We ran GGA-PBE on HfSn₃S₈ (No. 166) and found that its V/N is 24.3 Å^3/atom. We ran GGA-PBEsol on a 2D form of I and found that its vacuum work function is 5.93 eV. When Ag₂MnNiF₇ (No. 74) is calculated with PBE+U, the net magnetization is 0.55 Bohr magnetons per atom. We ran GGA-PBEsol on Fe6PtAu (P4/mmm) (+0.75% uniaxial strain along [110]) and found that its calculated band gap is 0.00 eV. When rock-salt AgBr (No. 225) (under biaxial strain of +1% in the (111) plane) is calculated with PW91, the E(ε) − E(0) is 0.518 meV/atom and the avg. in-plane stress (+ = tension) is 0.362 GPa. We ran GGA-PBEsol on SbIn (C2/m) (remark: without LO-TO splitting) and found that its highest-frequency Γ mode without LO–TO splitting is 96 1/cm. As measured, SbIn (F-43m) has a highest zone-centre phonon of 179.5 cm⁻¹ (300 K, THz-TDS and far-FTIR reflectivity). We ran PBE+D3(BJ) on AgGaSSe (P3m1) and found that its E_f is -0.04 eV atom⁻¹. We ran GGA-PBE on CdZnSSe (Pmm2) and found that its V/N is 24.7 Å^3/atom. We ran DFT-LDA on B2 AuLi and found that its V/N is 13.9 Å^3/atom. When trigonal Te (No. 152) is calculated with PBE+D3(BJ), the V/N is 32.0 Å^3/atom. In experiments on it, the volume is 33.77 Å³/atom (diffraction). When a 2D form of BiSbSe₃ is calculated with GGA-PBEsol, the calculated band gap is 0.62 eV. When Si₃Ge₂Sn (No. 44) (+1% (001) biaxial strain, out-of-plane dimension fixed) is calculated with HSE06@PBE, the calculated band gap is 0.76 eV.